Calculated properties

[r²SCAN+D3(BJ)] ordered Ta0.25Nb0.75B [Pm-3m, no. 221], -0.8% strain applied along the [110] axis: volume = 12 Å³ per atom
[HSE06] C4H12I4N2 [P-1]: volume = 16 Å³ per atom; vs experiment: volume 14.74 Å³/atom (295 K, diffraction)
[PBEsol] C8 Si3 Ti1 W4 [P3m1, no. 156]: volume = 12 Å³ per atom
[PBEsol] La3Ni4Ga2 [C2/m], +1.6% biaxial strain in the (100) plane: volume = 19 Å³ per atom; vs experiment: unstrained La3Ni4Ga2 (C2/m): volume 19.89 Å³/atom (diffraction)